Calculated properties

| Compound | Space group | Case | Functional | Result | measured |
|---|---|---|---|---|---|
| CaK2GeCl6 | Fm-3m, cubic | - | r2SCAN+rVV10 | magnetic moment 0.0 μB/atom | - |
| UAlO3 | Pm-3m, cubic | - | r2SCAN+U | E_form -3.4 eV per atom | - |
| PtMgLiSi | F-43m, cubic | - | anisotropic Eliashberg theory in PBEsol | critical temperature within the anisotropic Migdal–Eliashberg formalism 1.1 K | - |
| Mg3NaK2Sb3 | P-6, hexagonal | temperature: 300 | Boltzmann equation in PET-MAD, on a structure that the potential relaxed and DFT didn't | fractional contribution of the wave-like channel to κ_ph at T = 300 K from the BTE using a machine-learning potential (MLP) 12 %; relative weight of the four-phonon channel in the scattering of phonons that carry heat, from MLIP-based Boltzmann transport at 300 K 12 %; κ-weighted median phonon MFP (MLIP, BTE, 300 K) 27.2 nm; aa component of the lattice thermal conductivity tensor at 300 K (phonon Boltzmann equation, ML interatomic potential) 0.96 W m⁻¹ K⁻¹; phononic thermal conductivity κ_ph parallel to the crystallographic b axis at 300 K from the BTE with a machine learning potential (MLP) 0.96 W m⁻¹ K⁻¹; lattice thermal conductivity along the c axis at 300 K (BTE, MLIP) 2.32 W m⁻¹ K⁻¹ | - |
| SiOSe | P21/c, monoclinic | - | DFT-HSE06 | computed bandgap energy 4.4 eV | - |
| PdK6Te2 | Immm, orthorhombic | - | derived from perturbation theory for the dielectric response (r2SCAN) | largest principal refractive index 2.03; average transverse effective charge of palladium -1.40 e | - |
| Li3H2 | P-3m1, trigonal | - | the learned potential PET-MAD, at its own relaxed structure and not DFT's | MLIP-relaxed volume 10.13 A^3/atom; MLIP formation energy (MLIP-relaxed structures) -0.332 eV per atom; machine-learned force field energy above the hull of competing phases at MLFF-optimised geometries 46 meV/atom | - |
| Ca3Sb | P63/m | - | DFT-r2SCAN | E_form -0.6 eV per atom | - |
| Sr3Ga2N4 | Pnna | - | DD-RSH-CAM with spin-orbit coupling | computed E_g^dir − E_g (DD-RSH-CAM) 0.00 eV | - |
| Ir2As | Fm-3m, cubic | - | isotropic Eliashberg theory in r2SCAN | T_c (iso. Eliashberg, r2SCAN) 0.0 K | - |
| NbBiO4 | Cc, monoclinic | - | DFT-HSE06 | computed E_g^dir 4.24 eV | NbBiO4 (P-1): band gap = 3.36 eV (powder, diffuse reflectance) |
| Ca3B2N4 | R-3m | - | r2SCAN, of the electrons alone, at long wavelengths | optical refractive index 1.992; birefringence Δn 0.053 | - |